{"compound": "La-Sn-Pb compound LaSnPb2", "space_group": "#123", "method": "PET-OMAD-S (machine-learned potential)", "transverse wave speed c_T in a polycrystalline solid [km/s]": 1.084, "Debye temperature from elastic constants [K]": 119.4}
{"compound": "ordered Sc0.5Ga0.5N", "space_group": "#166", "system": "-0.5% (0001) biaxial strain", "method": "GGA-PBEsol", "transverse wave speed c_T in a polycrystalline solid [km/s]": 4.359, "Debye temperature from elastic constants [K]": 668.0}
{"compound": "ScGaAl2N4", "space_group": "P-42m", "system": "+1.2% biaxial strain in the (001) plane", "method": "GGA-PBEsol", "transverse wave speed c_T in a polycrystalline solid [km/s]": 4.377, "Debye temperature from elastic constants [K]": 641.9}
{"compound": "B2NP", "space_group": "#156", "system": "[11-20]–[1-100] shear strain: +1.8%", "method": "GGA-PBEsol", "transverse wave speed c_T in a polycrystalline solid [km/s]": 7.742, "Debye temperature from elastic constants [K]": 1233}
{"compound": "beryllium mercury telluride (Be3HgTe4)", "space_group": "#215", "method": "PET-OMAD-S (machine-learned potential)", "transverse wave speed c_T in a polycrystalline solid [km/s]": 2.068, "Debye temperature from elastic constants [K]": 235.1}
{"compound": "Lu2VPO8", "space_group": "#119", "method": "DFT-LDA", "transverse wave speed c_T in a polycrystalline solid [km/s]": 3.162, "Debye temperature from elastic constants [K]": 464.8}
{"compound": "wurtzite AlP", "space_group": "#186", "experimental value": "AlP (F-43m): Debye temperature = 687 K (300 K)", "method": "GGA-PBEsol", "transverse wave speed c_T in a polycrystalline solid [km/s]": 4.338, "Debye temperature from elastic constants [K]": 526.5}
{"compound": "rhombohedral GeTe", "system": "-1.6% (0001) biaxial strain", "experimental value": "GeTe (R3m): hole mass = 0.3 m_e (2e+20 carriers per cm³, density-of-states); unstrained GeTe (R3m): transverse speed of sound = 1.8 km/s (polycrystal, resonant ultrasound spectroscopy); unstrained GeTe (trigonal, distorted NaCl, R3m): Debye temperature = 205 K (calorimetric, three-dimensional Debye fit, 50 K to room temperature)", "method": "GGA-PBEsol", "transverse wave speed c_T in a polycrystalline solid [km/s]": 2.362, "Debye temperature from elastic constants [K]": 262.6, "hole conductivity effective mass (directional harmonic mean) [m_e]": 0.232}
{"compound": "wurtzite BP", "space_group": "P63mc", "system": "+2% uniaxial strain along [0001]", "experimental value": "unstrained BP (F-43m): Debye temperature = 985 K", "method": "GGA-PBEsol", "transverse wave speed c_T in a polycrystalline solid [km/s]": 7.364, "Debye temperature from elastic constants [K]": 1056}
{"compound": "GaBP2", "space_group": "P3m1", "method": "r²SCAN", "transverse wave speed c_T in a polycrystalline solid [km/s]": 4.740, "Debye temperature from elastic constants [K]": 621.0}
{"compound": "ordered GaSb0.5P0.5", "space_group": "#115", "method": "PET-OMAD-S (machine-learned potential)", "transverse wave speed c_T in a polycrystalline solid [km/s]": 2.597, "Debye temperature from elastic constants [K]": 298.0}
{"compound": "K4BrCl3", "space_group": "Pm-3m", "method": "PET-OMAD-S (machine-learned potential)", "transverse wave speed c_T in a polycrystalline solid [km/s]": 2.032, "Debye temperature from elastic constants [K]": 212.8}
{"compound": "ordered Na1.75Li0.25S", "space_group": "#215", "method": "DFT-LDA", "transverse wave speed c_T in a polycrystalline solid [km/s]": 3.123, "Debye temperature from elastic constants [K]": 373.8}
{"compound": "ordered Cd0.75Hg0.25S", "space_group": "#8", "method": "PET-OMAD-S (machine-learned potential)", "transverse wave speed c_T in a polycrystalline solid [km/s]": 1.682, "Debye temperature from elastic constants [K]": 193.6}
{"compound": "Zn3CdTe4", "space_group": "P-43m", "method": "GGA-PBEsol", "transverse wave speed c_T in a polycrystalline solid [km/s]": 1.877, "Debye temperature from elastic constants [K]": 202.6}
{"compound": "Ba-Sr-Hg compound BaSr2Hg3", "space_group": "#164", "method": "PET-OMAD-S (machine-learned potential)", "transverse wave speed c_T in a polycrystalline solid [km/s]": 1.421, "Debye temperature from elastic constants [K]": 148.9}